First-principles data

r2SCAN gives PuNbO4 (#15) a magnetic moment per atom of 0.00 μB per atom.

r2SCAN+rVV10 predicts that the (11-20) surface plane of ordered Hg0.8Cd0.2S (#156) has an IP of 5.59 eV.

r2SCAN+rVV10 gives Rb2Te2 (#189) a cell volume per atom of 46.6 Å^3/atom.

r2SCAN gives NdRhZn (#62) (remark: 4f moments left out) a magnetic moment per atom of 0.00 μB per atom.

HSE06 gives MgGaO(BO3) (#62) a calculated direct band gap of 5.31 eV.

r2SCAN predicts that MnNi2 (#65) (remark: the magnetic order is undecided) has a magnetic moment per atom of 1.62 μB per atom.

r2SCAN predicts that HoFe2Ge2 (I4/mmm) has a rigidity modulus of 58 GPa and a Young's modulus of 148 GPa.

r2SCAN+rVV10 gives MgHgSnSe4 (#82) a formation energy of -0.64 eV/atom.

r2SCAN+rVV10 predicts that Y10Tl3Sb3 (#189) has a B_0 of 67 GPa.

r2SCAN gives LiSr4Si4N8F (#104) a formation energy of -1.61 eV/atom.

r2SCAN gives a dilute V solute in Ta3W (#71) a Ta-site substitutional solution enthalpy of V of 0.16 eV, a solution energy of V on the Ta site at saturation of 0.42 eV, a misfit volume of substitutional vanadium on the tantalum sublattice of -4.0 Å3 and a binding energy between a vacancy and substitutional vanadium on the tantalum site of -0.05 eV.

r2SCAN gives eta-phase (Nb3Ni2Si) a magnetic moment per atom of 0.00 μB per atom.

PBEsol gives the (221) surface plane of ScZr2Sb (#131) a γ_surf of 1.48 J m⁻².

r2SCAN predicts that the (100) surface plane of Lu3Os2Ga9 (#71) has an E_vac − E_F of 4.38 eV.

r2SCAN predicts that the (101) surface of Y3CdN (Imma) has a γ_surf of 1.20 J m⁻².

r2SCAN gives the (0001) surface plane of CaZnSi (#187) a γ_surf of 1.05 J m⁻².

r2SCAN+rVV10 gives Tl2CdCl8 (#12) a rigidity modulus of 8 GPa and a Young's modulus of 21 GPa.

r2SCAN+rVV10 gives a neutral Ag vacancy defect (Vac_Ag) in chalcopyrite AgAlTe2 (at the Ag-rich extreme) a formation enthalpy of 0.58 eV.

r2SCAN gives CuAu-ordered GaAs0.5P0.5 (gap: HSE06, wavelength: 589, thickness: 500) a calculated Kane parameter E_p for the transition across the lowest direct bandgap of 8.60 eV.

r2SCAN predicts that the (113) surface of HfMoAl6 (P4/mmm) has an E_vac − E_F of 4.20 eV.

r2SCAN predicts that ScHf4N6 (Cmcm) has a magnetic moment per atom of 0.00 μB per atom.

r2SCAN+rVV10 gives the (100) surface plane of DyBi (#225) a γ_surf of 0.72 J m⁻².

r2SCAN+rVV10 predicts that the (11-1) surface plane of SrSn3Se4 (#6) has a γ_surf of 0.44 J m⁻².

r2SCAN predicts that Ca2Pd3 (#71) has a D_calc of 6.33 g cm⁻³, an energy above the convex hull of competing phases of 7 meV atom⁻¹, a cohesive energy of the solid of 3.98 eV/atom and a DOS(E_F) of 0.31 per eV per atom.

r2SCAN+U gives Bi7Cu16NbO32 (#5) a formation energy of -1.07 eV/atom.

r2SCAN gives the (023) surface of Zr4GaC2 (Cmcm) an E_vac − E_F of 3.54 eV.

the study of doping limits (r2SCAN+rVV10, against HSE06's band edges) gives ordered Ge0.5Si0.5S2 (#82) an n-type doping limit below the CBM of 0.32 eV, a p-type Fermi level limit above E_v of 0.12 eV and a doping limit (lesser of n-type and p-type) of 0.12 eV.

r2SCAN for the defects, against the other code's G0W0 band edges predicts that BaSn3O4 (P-62c) has a p-type doping limit above the G0W0 VBM of 0.79 eV and an n-type Fermi-level limit below the G₀W₀ conduction band edge of 0.48 eV.

r2SCAN gives GdHfB4 (P6/mmm) a rigidity modulus of 200 GPa and a Young's modulus of 452 GPa.

r2SCAN+U gives TiW12Mo11O48 (#65) a calculated bandgap of 0.45 eV.

In the lab, SrGeO3 (C2/c) shows a band gap of 5.2 eV (optical transmission). HSE06 gives pseudowollastonite-type SrGeO3 a calculated bandgap of 5.32 eV.

r2SCAN+rVV10 gives AgZn2O(BO3) (#14) a stabilisation energy of the self-trapped hole relative to the delocalised hole of 0.83 eV and an ε_STH − ε_VBM of 1.83 eV.